Computed values

| crystal | symmetry | system | method | remark | result | experiment |
|---|---|---|---|---|---|---|
| monoclinic RbFeSe$_2$ | C2/c | arsenic atom occupying a selenium lattice site ($\mathrm{As_{Se}}$), on 1 of 16 sublattice sites | r²SCAN+rVV10 | - | calculated gap between filled and empty levels 0.355 eV | - |
| tetragonal Ag$_{15}$In$_4$Sn | P4/mmm | neutral vacant indium site ($\mathrm{Va_{In}}$) (site 1 of 2), 40 atoms/cell | r2SCAN | - | density of states within about 0.4 eV of the Fermi level 0.291 states/eV per atom | - |
| tetragonal In$_2$AlAsSb$_2$(100) surface | I-4m2 | slab thickness = 8.8 Å | r²SCAN+rVV10 | - | surface energy 0.6 J/m2 | - |
| Zr4FeNi | I422 | Cu substituting for Fe, 1 in 4 | PET-OMat-S (machine-learned potential) | - | substitution energy 0.1 eV | - |
| monoclinic Ca$_2$YCu$_4$Ge$_4$ | C2/m | hafnium atom occupying a calcium lattice site ($\mathrm{Hf_{Ca}}$), on 1 of 6 sublattice sites | WC | doubtful: it includes the strain energy of another functional's geometry | substitution energy -0.3 eV | - |
| rhombohedral PdNi$_2$Sn$_4$ | R-3m | - | MACE-MPA-0 (machine-learned potential) | - | bulk modulus 88 GPa | - |
| stannite-type Cu$_2$HgSiTe$_4$ | - | zinc atom occupying a copper lattice site ($\mathrm{Zn_{Cu}}$), on 1 of 8 sublattice sites | r2SCAN | - | lattice constant a 6.232 Å; lattice constant c 11.72 Å; mean distance from the doped site to its 4 nearest neighbours 2.666 Å; change in volume per atom 1.601 % | - |
| cubic Ce$_3$AlN | Pm-3m | - | PBEsol | - | lattice constant a 4.790 Å | a = 5.011 Å (X-ray powder diffraction) |